First-principles data

GFN1-xTB (tight binding) predicts that IrNi3Si8 (space group R-3m) has a cell volume per atom of 15.3 A^3/atom. AM05 gives Sn3ZnSeTe3 (space group R3m, No. 160) a formation energy of -0.15 eV per atom. PBE+U predicts that Ca4Fe7Ni2O17 (space group P1, No. 1) has a lattice constant a of 6.027 angstrom, a lattice constant b of 6.029 angstrom and a c lattice constant of 11.50 angstrom. DFT (LDA) gives CdZnSSe (space group P3m1, No. 156) a lowest q = 0 optical phonon frequency ν_opt (minus sign if imaginary) of 45.25 1/cm. DFT-PBEsol gives Ni3Ag4 (space group I4/mmm) (remark: doubtful) an electronic density of states near the Fermi level (within about 0.2 eV) of 0.903 states/eV per atom and a highest spin magnetic moment among all atomic sites of 0.494 μB. DFT-r2SCAN predicts that AlH3 (space group R-3c) (-1.6% biaxial strain in the (0001) plane) (remark: without LO-TO splitting) has a top zone-centre optical mode of 2071 1/cm. PBE+U predicts that Cd3CoNiO6 (space group R-3c, No. 167) has a cell volume per atom of 12.6 A^3/atom. MACE-MPA-0 (machine-learned potential) predicts that Tl2InGaSe4 (space group I-42m, No. 121) (remark: without LO-TO splitting) has a top zone-centre optical mode of 229 1/cm. DFT-r2SCAN gives LiNbO3-type zinc metastannate a calculated bandgap energy of 1.97 eV. When it is measured, the band gap is 3.4 eV. PBEsol+D3(BJ) gives Cu6GaGe (space group Pmm2, No. 25) (in the unit cell of Cu6GaSn) an electronic density of states near the Fermi level (within about 0.2 eV) of 0.294 states/eV per atom. PW91 gives Ge2InSbTe5 (space group Cm, No. 8) (remark: doubtful: the gap is so narrow that the bands may be inverted) a conduction-band effective mass of 0.29 mₑ. r2SCAN+D3(BJ) gives K2ZnSiH8 (space group P3m1, No. 156) (remark: doubtful) a directionally averaged hole effective mass (harmonic mean) of 2.108 mₑ. DFT-PBEsol gives Pb2HfSnO6 (space group P4/m) (-1.5% biaxial strain in the (001) plane) a cell volume per atom of 13.3 A^3/atom. DFT (LDA) predicts that HfSi2O6 (space group C222, No. 21) has a ρ_calc of 3.662 g/cm3, a ⟨d_NN⟩ of 1.648 angstrom, a lattice constant a of 5.154 angstrom, a lattice constant b of 9.771 angstrom, a c lattice constant of 5.955 angstrom and a mean Hf-site bond distance (CN = 4) of 1.917 angstrom. DFT-PBE predicts that A15 V3Pb (under uniaxial strain of +1.6% in the [111] direction, other dimensions fixed) has an electronic density of states near the Fermi level (within about 0.2 eV) of 1.367 states/eV per atom, a ΔE vs. the undeformed cell of 1.785 meV/atom and a uniaxial stress σ (positive in tension) of 2.333 GPa. vdW-DF-cx predicts that Re2FeCu (space group Pmm2, No. 25) (under uniaxial strain of -3.6% in the [001] direction, other dimensions fixed) has an electronic density of states near the Fermi level (within about 0.2 eV) of 0.772 states/eV per atom, an avg. Fermi velocity v_F of 3.743 10⁵ m/s, a degree of spin polarisation around E_F of -4.78 % and a highest spin magnetic moment among all atomic sites of 1.472 μB. DFT-PBEsol predicts that CeYCo6B4 (space group P6/mmm, No. 191) ((0001) plane strained biaxially by -3%) has a lattice constant a of 4.807 angstrom, a c lattice constant of 6.166 angstrom, a ρ_calc of 8.423 g/cm3, a ⟨d_NN⟩ of 2.190 angstrom, a distance from yttrium to the closest atom in its first coordination shell of 2.775 angstrom and a distance from Y to its farthest first-shell neighbor of 3.083 angstrom. MACE-MPA-0 (machine-learned potential) predicts that Fe2PtPd (space group Pmmm, No. 47) has a B_0 of 187 GPa. GFN1-xTB (tight binding) gives MoW3S8 (space group Imm2) (+0.8% biaxial strain in the (001) plane) a directionally averaged hole effective mass (harmonic mean) of 0.785 mₑ, a ΔE vs. the undeformed cell of 0.963 meV/atom and a direction-averaged in-plane stress σ_ip (positive for tension) of 1.090 GPa. DFT-PBE predicts that InTaN2F2 (space group P-4m2, No. 115) has a cell volume per atom of 11.9 A^3/atom. DFT (LDA) predicts that ZrTi3Si8 (space group Amm2) (+1.6% uniaxial strain along [010], other dimensions held) has an electronic density of states near the Fermi level (within about 0.4 eV) of 0.316 states/eV per atom. DFT-PBEsol gives a sheet of MgPbO2 (remark: doubtful) a conduction band minimum below the vacuum level of 1.68 eV. GW (G0W0@PBE) gives GaBN2 (space group P-6m2, No. 187) a calculated bandgap energy of 2.58 eV. DFT-PBE predicts that L12 ZnPt3 (space group Pm-3m) (on the lattice of NiPt3) has a ⟨d_NN⟩ of 2.741 angstrom and a mean Zn-site bond distance (CN = 12) of 2.741 angstrom. MACE-MPA-0 (machine-learned potential) predicts that WNbSi2 (space group Pmc2_1, No. 26) has a formation energy of -0.24 eV per atom. PET-OMat-S (machine-learned potential) gives Al7N2P3As2 (space group Imm2, No. 44) ([001] axis strained uniaxially by +3%) a cell volume per atom of 18.1 A^3/atom. PBE0@PBE predicts that a sheet of Bi3AsSeSTe4 (on the lattice of Bi3SbSeSTe4) has a calculated smallest direct gap of 2.045 eV. DFT-PBEsol predicts that SrMnO3 (space group C2221) (+3% biaxial strain in the (001) plane) (remark: not the ground state) has a lattice constant a of 5.600 angstrom, a lattice constant b of 9.657 angstrom, a c lattice constant of 8.939 angstrom, a ρ_calc of 5.237 g/cm3, a ⟨d_NN⟩ of 2.002 angstrom and a distance from oxygen to the closest atom in its first coordination shell of 1.853 angstrom. In the lab, SrMnO3 (4-layer polytype, C2221) shows a = 5.444, b = 9.421, c = 9.063 Å (powder, 100 K, combined neutron and synchrotron X-ray Rietveld refinement, on the paper's own axes). PET-OMat-S (machine-learned potential) gives hexagonal delafossite ScCuO2 ((0001) plane strained biaxially by -1.6%) a ΔE vs. the undeformed cell of 4.681 meV/atom and a direction-averaged in-plane stress σ_ip (positive for tension) of -3.677 GPa. DFT-PBE predicts that Ag2PdO2 (space group Immm, No. 71) (at 2 gigapascals) has a lattice constant a of 3.022 angstrom, a lattice constant b of 4.563 angstrom, a c lattice constant of 10.06 angstrom, a ρ_calc of 8.477 g/cm3, a ⟨d_NN⟩ of 2.147 angstrom and a distance from palladium to the closest atom in its first coordination shell of 2.057 angstrom. In experiments on Ag2PdO2 (Immm), a = 3.008 Å (X-ray powder diffraction, on the paper's own axes). SevenNet-l3i5 (machine-learned potential) gives Ba2Fe4S3Se3 (space group Amm2, No. 38) a lowest q = 0 optical phonon frequency ν_opt (minus sign if imaginary) of 20.13 1/cm. rev-vdW-DF2 predicts that WTiSe3Te (space group P3m1, No. 156) has a ρ_calc of 7.399 g/cm3, a ⟨d_NN⟩ of 2.592 angstrom, a lattice constant a of 3.448 angstrom, a c lattice constant of 13.00 angstrom and a mean Ti-site bond distance (CN = 6) of 2.567 angstrom.